crystal  space group  system  method  cell volume per atom [Å^3/atom]  observed
trigonal Cd2HgS3  P3m1  -1% (0001) biaxial strain  Stillinger-Weber (force field)  24.6  -
monoclinic MgCd2HgTe4  Cm  uniaxial strain ∥ [001]: -1.2%  DFT-PBEsol  33.7  -
alpha-germanium monosulfide  -  uniaxial strain ∥ [010]: +1%  rev-vdW-DF2  20.8  unstrained GeS (Pnma): volume 20.54 Å³/atom (diffraction)
monoclinic TiSn2PtS8  P2/m  uniaxial strain ∥ [100]: -0.75%  PBE+D3(BJ)  20.2  -
2H delafossite copper aluminum oxide  -  -  DFT (LDA)  9.6  volume 9.99 Å³/atom (diffraction)
orthorhombic PtPdSi2  Pmn21  -  PET-OMat-S (machine-learned potential)  15.2  -
monoclinic Ta2VMoP4  Pm  uniaxial strain ∥ [010]: -1%  DFT-PBE  15.1  -
rhombohedral Ga4P2AsSb  R3m  -  MACE-MPA-0 (machine-learned potential)  23.6  -
trigonal Lu2InGaO6  P-3m1  -  vdW-DF-C09  13.6  -
tetragonal PtCu3Al4  P4/mmm  +1.5% (001) biaxial strain  PET-MAD-S 1.6 (machine-learned potential)  13.6  -
orthorhombic ordered TaAs0.5P0.5  Imm2  uniaxial strain ∥ [010]: +3%  MACE-MPA-0 (machine-learned potential)  16.7  -
rhombohedral Mg2Zn3SeTe4  R3m  -  DFT-PBE  30.1  -
PtNiGe2  Pmn21  -  DFT-PBEsol  14.7  -
HfVCSi  R3m  -  DFT-PBEsol  13.4  -
FeB-type titanium monosilicide  Pnma  uniaxial strain ∥ [010]: +3%  DFT-r2SCAN  14.9  -
GeSi3O8  C2/m  at 6 GPa  rigid-ion Morse (force field)  8.4  -
trigonal B2NP  P3m1  at 1.5 GPa  GFN1-xTB (tight binding)  9.7  -
D023 HfAl3  I4/mmm  -2% uniaxial strain along [001]  DFT-PBEsol  16.6  -
trigonal ordered WS1.25Te0.75  P3m1  uniaxial strain ∥ [1-100]: -1%  vdW-DF-cx  20.1  -
tetragonal PbSi7  I-42m  -  DFT (LDA)  21.8  -
tetragonal BaSrMo2O6  P4/mmm  +1% (110) biaxial strain  PET-OMat-S (machine-learned potential)  13.9  -
tetragonal Sr2TiRuO6  I4/m  uniaxial strain ∥ [001]: +1.5%  SevenNet-0 (machine-learned potential)  12.4  -
rock-salt strontium sulfide  -  +2.4% (110) biaxial strain  DFT-PBE  28.8  unstrained SrS (Fm-3m): volume 27.27 Å³/atom (diffraction)
ZrTiC2  R-3m  -  DFT-PBEsol  11.3  -
hexagonal ordered Ta0.5Nb0.5N  P-6m2  uniaxial strain ∥ [0001]: +1%  optB88-vdW  11.0  -
half-Heusler titanium cobalt antimonide  -  -  DFT (LDA)  16.1  -
hexagonal Cu3Mn2Sb4  P63/mmc  -  DFT-PBE  18.5  -
orthorhombic AlB2As3  Fmm2  -  DFT (LDA)  20.2  -
orthorhombic aluminum niobate  Cmmm  +1.6% (010) biaxial strain  DFT-PBE  10.8  -
orthorhombic Ta6NbC7  Immm  -0.5% (001) biaxial strain  DFT-PBEsol  10.9  -
tetragonal ordered AlAs0.5P0.5  P-4m2  uniaxial strain ∥ [001]: +1.5%  GFN1-xTB (tight binding)  21.5  -
tetragonal Ba2RuNbO6  P4/mmm  +2.4% (110) biaxial strain  MACE-MPA-0 (machine-learned potential)  14.4  -